Simulation summary

| Crystal | Space group | System | Method | Remark | Result | observed |
|---|---|---|---|---|---|---|
| Rb$_{3}$BO$_{3}$ (rubidium orthoborate) | R-3c, no. 167 | - | DFT (r2SCAN) | - | bulk modulus 34 GPa | - |
| Na$_{9}$Ag$_{3}$BiNb$_{3}$O$_{16}$ | R3m, no. 160 | - | DFT (r2SCAN) | - | volume 12.8 Å³ per atom | - |
| Rh$_{4}$PtCu$_{4}$Zn$_{7}$Ge$_{2}$ | P4/mmm, no. 123 | - | DFT (r2SCAN) | - | energy of formation -0.32 eV per atom | - |
| Cd$_{6}$Te$_{5}$S (001) surface | P-42$_{1}$m, no. 113 | - | r2SCAN+rVV10 | - | surface energy 0.46 J/m² | - |
| Cd4Te3S | R3m | (11-23) surface | r2SCAN+rVV10 | - | surface energy 0.45 J/m² | - |
| Pt$_{3}$PbSn$_{5}$ | C2/c, no. 15 | - | DFT (r2SCAN) | - | volume 23.2 Å³ per atom | - |
| K$_{2}$Ni$_{2}$O$_{3}$ | I2$_{1}$3, no. 199 | - | r2SCAN+U | - | shear modulus 6 GPa; Young's modulus 16 GPa | - |
| Mg$_{2}$GeO$_{4}$ (magnesium orthogermanate) | Imma, no. 74 | - | hybrid DFT (HSE06) | - | net moment 0.00 μB per atom | - |
| SrRuSb | P4/nmm, no. 129 | - | r2SCAN+rVV10 | - | net moment 0.00 μB per atom | - |
| Nd$_{2}$MgGeO$_{6}$ | P2$_{1}$/c, no. 14 | - | DFT (r2SCAN) | - | energy of formation -3.08 eV per atom | - |
| Ti$_{4}$VCrC$_{6}$ | P2/m, no. 10 | - | DFT (r2SCAN) | - | density 5.24 g/cm³; energy above competing phases 24 meV/atom; cohesive energy 6.77 eV/atom; states at Fermi level 0.14 per eV per atom | - |
| Hf$_{2}$Ru$_{5}$Ga$_{2}$ | Cmcm, no. 63 | - | DFT (r2SCAN) | - | shear modulus 93 GPa; Young's modulus 245 GPa | - |
| Y$_{2}$Th$_{2}$UO$_{10}$ | R-3m, no. 166 | - | DFT (r2SCAN) | - | net moment 0.00 μB per atom | - |
| Ti$_{2}$W$_{2}$AlC$_{3}$ | R-3m, no. 166 | - | DFT (r2SCAN) | - | volume 11.6 Å³ per atom | - |
| Ca7La16Sn8GeO48 | R3 | - | hybrid DFT (HSE06) | - | volume 14.3 Å³ per atom | - |
| BeGa$_{2}$SiAs$_{4}$ | I-4, no. 82 | - | hybrid DFT (HSE06) | - | energy of formation -0.37 eV per atom | - |
| Sn$_{2}$Ta$_{2}$O$_{7}$ | P2$_{1}$/c, no. 14 | - | DFT (r2SCAN) | - | volume 16.5 Å³ per atom | Sn2Ta2O7 (Fd-3m): volume 13.08 Å³/atom (diffraction) |
| In$_{4}$Se$_{3}$S$_{3}$ | I4$_{1}$md, no. 109 | $\mathrm{Ag_{i}}$ center | DFT (r2SCAN) | - | volume that one added Ag atom takes up 3.0 Å³; change of the cell's net moment with one Ag atom added 0.00 μB | - |
| Zn$_{3}$V$_{2}$O$_{8}$ (zinc orthovanadate) | P4$_{3}$32, no. 212 | - | r2SCAN+U, with faces that a learned potential relaxed and DFT didn't | - | formation energy of a 5 nm particle, from slabs that a learned potential relaxed and DFT didn't -2.002 eV per atom | - |
| Ni$_{16}$GaSi$_{31}$ | R3m, no. 160 | - | DFT (r2SCAN) | - | bulk modulus 156 GPa | - |
| BaAu$_{2}$O$_{2}$ (103) surface | I4$_{1}$/amd, no. 141 | - | DFT (r2SCAN) | may be polar | surface energy 0.73 J/m² | - |
| AlRuF$_{6}$ | P2$_{1}$/c, no. 14 | - | DFT (r2SCAN) | - | density 4.42 g/cm³; cohesive energy 4.73 eV/atom | - |
| Ca2CuAu2 | C2/c | (100) surface, slab: large | DFT (r2SCAN) | - | adsorption energy of C by r2SCAN 3.39 eV; adsorption energy of CO by r2SCAN -1.12 eV; adsorption energy of C less that of CO by r2SCAN 4.52 eV | - |
| MnFe$_{6}$Si (100) surface | Pm-3, no. 200 | - | DFT (r2SCAN) | - | surface energy 2.14 J/m² | - |